Crystal  Space group  System  Functional  Remark  Result  experiment
monoclinic ordered Mg$_{0.25}$Zn$_{0.75}$O  Pm  pressure: 2 GPa  GW (G0W0@PBE)  -  calculated smallest valence-to-conduction band gap at the same k-point 2.492 eV  Mg0.25Zn0.75O (alloy, wurtzite, P63mc): band gap = 3.8 eV (film, 300 K, optical absorption)
rhombohedral LaYAl$_{2}$O$_{6}$ (lanthanum yttrium aluminum oxide)  R32  (0001) biaxial strain, ε = +1.2%  DFT (PBEsol)  -  harmonic average of the effective mass of holes over crystal directions 0.959 m_0; elastic strain energy 4.034 meV per atom; average in-plane stress (tensile positive) 5.378 GPa  -
orthorhombic B$_{4}$P$_{2}$AsSb  Pmm2  under uniaxial strain of -1% in the [001] direction  DFT (r2SCAN)  without LO-TO splitting  highest-frequency Γ mode without LO–TO splitting 746 cm⁻¹  -
Heusler AuAgZn$_{2}$  -  (001) biaxial strain, ε = +0.8%  SevenNet-l3i5 (machine-learned potential)  -  wavenumber of the lowest-lying optical phonon at the Brillouin zone centre (negative if imaginary) 80.31 cm⁻¹  -
trigonal ZnSiCS  P3m1  -  GW (G0W0@PBE)  -  calculated energy band gap 2.4 eV  -
cubic WN$_{2}$ (tungsten nitride)  Fd-3m  +4.5% strain along the [001] axis, no transverse cell relaxation  PET-MAD-S 1.6 (machine-learned potential)  -  elastic strain energy 19.31 meV per atom; applied uniaxial stress (σ > 0 for tension) 5.282 GPa  -
rhombohedral Sr$_{2}$Hg$_{4}$CdSn intermetallic  R-3m  -  WC  -  electronic density of states near the Fermi level (within about 0.2 eV) 0.493 states/eV per atom  -
tetragonal BaSrZrTiO$_{6}$  P4$_{2}$/m  -  DFT (PBEsol)  -  enthalpy of formation -3.3 eV/atom  -
tetragonal Nd$_{2}$CuO$_{4}$ (neodymium copper oxide)  I4/mmm  under uniaxial strain of +1.5% in the [100] direction  PET-OMat-S (machine-learned potential)  -  V/N 14 A^3/atom  unstrained Nd2CuO4 (I4/mmm): volume = 13.53 Å³/atom (diffraction)
triclinic NiV$_{2}$O$_{6}$  -  -  PBE+U  -  enthalpy of formation -2.1 eV/atom  -
wurtzite BeTe  -  (0001) biaxial strain, ε = -0.75%  GFN1-xTB (tight binding)  -  V/N 21 A^3/atom  -
Al3P2As  P3m1  -  DFT (PBEsol)  -  calculated energy band gap 1.2 eV  -